Calculated properties

formula	symmetry	case	theory	remark	result	observed
MgZn3Se2Te2	P3m1	-	AM05	-	CBM effective mass 0.13 m0	-
Sn2GeSi3N8	Pm	under uniaxial strain of -2.4% in the [001] direction	DFT (PBE)	doubtful	direction-averaged hole mass m_h (harmonic mean) 2.187 m0	-
Pb2HgI6	P3m1	-	DFT-LDA	-	atomic volume 37.4 Å3/atom	-
Ca2YInSe5	Cmc21	-	r2SCAN meta-GGA	-	direction-averaged hole mass m_h (harmonic mean) 0.776 m0	-
tellurium-I	-	-2.4% (0001) biaxial strain	PET-OMat-S+D3(BJ) (machine-learned potential)	-	atomic volume 32.2 Å3/atom	unstrained Te (P3121): volume = 34.00 Å³/atom (diffraction)
NaSbF6	Fm-3m	-0.8% uniaxial strain along [110]	r2SCAN meta-GGA	doubtful	direction-averaged hole mass m_h (harmonic mean) 5.378 m0	-
WMoSe2Te2	P3m1	under uniaxial strain of -2.4% in the [1-100] direction	GW (G0W0@PBE)	doubtful	computed E_g 0.84 eV	-
CuBiOTe	P4/nmm	-1% (100) biaxial strain	optB88-vdW	-	mean density of states in a window of roughly ±0.2 eV centred on E_F 0.070 states/eV per atom	-